DFT results

crystal	symmetry	method	mean atomic volume [A^3/atom]	experimental value
Ta5Ge3	I4/mcm	PBEsol	16.3	-
ordered Hf0.5Ti0.5O2	P21	PBEsol	10.5	-
CdSeO3 (cadmium selenite)	Pnma	PBE	14.6	volume = 13.43 Å³/atom (298 K, diffraction)
ordered Hg0.5Zn0.5Te	R3m	Stillinger-Weber (force field)	30.9	-